Computed values

* cubic Hf₄Ni₄PbSi₃ in P4̄3m, neutral Ni-on-Hf antisite defect (site 2 of 2), simulation box of 24 atoms: PBEsol (remark: doubtful: the moment doesn't fit the electron count, so bands are partly filled on this k-mesh) net μ_spin per cell 2.166 μB, largest single-site spin moment (m_max) 0.766 μB
* C54 TiSi2 in Fddd: SevenNet-l3i5 (machine-learned potential) average volume per atom 14.2 Å³/atom [expt.: volume 14.14 Å³/atom (diffraction)]
* (112̄0)-oriented trigonal InGaAlN₃ surface in P3m1, d_slab = 8.2 Å: LDA calculated energy gap 0.77 eV
* LiAlH4 in P-43m, (110) surface, 8.5 Å film: LDA calculated minimum direct band gap 3.848 eV
* InAlCTe in R3m, neutral In vacancy, 28-atom cell: HSE06@PBE calculated max. energy gap near EF 1.148 eV, calculated electronic gap between occupied and empty levels 1.148 eV, net μ_spin per cell 3 μB, largest single-site spin moment (m_max) 0.234 μB
* monoclinic Sn₃S₄Se₂ in C2/m, atomically thin sheet, 2-layer stack: PBE0@PBE calculated energy gap 2.25 eV
* ZrSi2 in Cmcm, (001) surface, 3.7 Å film: r2SCAN calculated energy gap 0.00 eV [expt.: bulk ZrSi2 (Cmcm): band gap 0 eV (metallic, no gap)]
* GeSi2N4 in Pm, neutral N vacancy (site 8 of 8), 28-atom cell: PBEsol average outward breathing displacement of the defect's nearest neighbours -0.061 Å, greatest distance moved by any host atom 0.124 Å
* WMoSi₄, film with its surfaces parallel to the (100) planes, approximately 8 Å in thickness, {001}-oriented in the parent tetragonal frame, aluminum in place of the outermost silicon: PBE mean nearest-neighbour (NN) spacing 2.607 Å, thickness t measured between outermost atomic centres 6.624 Å, substituent–host nearest-neighbor distance in the film 2.635 Å
* Ti2InN in P63/mmc, neutral N vacancy, 32-atom cell, from the pure elements: SevenNet-l3i5 (machine-learned potential) defect formation energy 3.96 eV
* (110)-oriented tetragonal HfBiZn surface in P4/mmm, d_slab = 4.6 Å: r2SCAN calculated energy gap 0.00 eV
* tetragonal ZnCr₂O₄ in I4₁/amd, neutral interstitial Li, simulation box of 28 atoms: r2SCAN calculated max. energy gap near EF 2.101 eV, calculated electronic gap between occupied and empty levels 0.000 eV
* orthorhombic Ag₂S in Cmcm, neutral S-on-Ag antisite defect (3-fold site), biaxially strained by -1% in the (001) plane, supercell of 24 atoms, sulfur-rich: PBEsol defect formation energy 1.28 eV
* orthorhombic LiB₂C₄ in Amm2, neutral vacant C site (site 1 of 3), simulation box of 28 atoms: PBEsol average outward breathing displacement of the defect's nearest neighbours 0.392 Å, greatest distance moved by any host atom 0.438 Å
* (112̄0)-oriented rhombohedral ZnGePAs surface in R3m, d_slab = 7.8 Å: PBEsol mean nearest-neighbour (NN) spacing 2.312 Å, z_max − z_min of the slab's atomic positions 6.549 Å, shortest interatomic distance 2.214 Å
* FeB-type TiSi in Pnma: PBEsol average volume per atom 14.6 Å³/atom
* orthorhombic NbW₃S₈ in Pmm2, neutral interstitial Li, simulation box of 24 atoms: GFN1-xTB (tight binding) electronic DOS in a window of about ±0.4 eV centered on the Fermi energy 0.196 states/eV per atom
* tetragonal Cs₂Na₂TeS in P4mm, neutral Te-on-S antisite defect, simulation box of 24 atoms: PBE calculated max. energy gap near EF 2.113 eV, calculated electronic gap between occupied and empty levels 2.113 eV
* hexagonal Ti₄InAlC₂ in P6̄m2, Zn at the Al position, sublattice concentration 1/4: LDA substitution energy 0.77 eV
* cubic Al₃InAs₄ in P4̄3m: PET-OMAD-S (machine-learned potential) polycrystalline transverse sound velocity 2.736 km s⁻¹, Debye temperature derived from elastic moduli 314.3 K
* (112̄0)-oriented rhombohedral LiBiO₃ surface in R3̄c, d_slab = 10.8 Å: LDA ionisation energy 7.52 eV
* W2Te3S, sheet: RPBE (remark: doubtful: it includes the strain energy of another functional's geometry) mixing enthalpy ΔH_mix with respect to WTe₂ and WS₂ in the same 2D structure 12.56 meV per atom
* hexagonal Mn₃Sn in P6₃/mmc: CHGNet 0.3.0 (machine-learned potential) average volume per atom 14.2 Å³/atom [expt.: volume 15.77 Å³/atom (diffraction)]
* ilmenite-type MgGeO₃ in R3̄: MACE-MPA-0 (machine-learned potential) average volume per atom 10.1 Å³/atom [expt.: volume 9.67 Å³/atom (diffraction)]